rock-salt titanium carbide [Fm-3m] was studied in PBE, where its formation enthalpy equals -0.92 eV atom⁻¹. Measurements on it find a formation enthalpy of -184.1 kJ/mol (298.15 K, oxygen bomb calorimetry).

Within r²SCAN+rVV10, hcp Co [P63/mmc] is found to have a cell volume per atom of 10.5 Å^3/atom. In experiments on Co (P63/mmc), the volume is 11.08 Å³/atom (diffraction).